| Crystal | Symmetry | measured | Functional | Result |
|---|---|---|---|---|
| MnFe₄SiB₂ | I4/mcm | MnFe4SiB2 (alloy, tetragonal Cr5B3 type, I4/mcm): saturation moment per atom = 1.065 μB (5 K, SQUID magnetometry) | r2SCAN meta-GGA | total magnetic moment per atom 1.38 μB/atom |
| MnO | P4₂/mnm | - | a test of r²SCAN's magnetic order (no splitting calculated) | mean altermagnetic spin-splitting energy calculated with the HSE06 hybrid functional 0.000 eV |
| Sc₂HfO₄S | P6₃/mmc | - | DFT (PBE) | calculated VBM–CBM gap 2.48 eV |
| SrGaSiH | P6₃mc | - | r2SCAN meta-GGA | total magnetic moment per atom 0.00 μB/atom |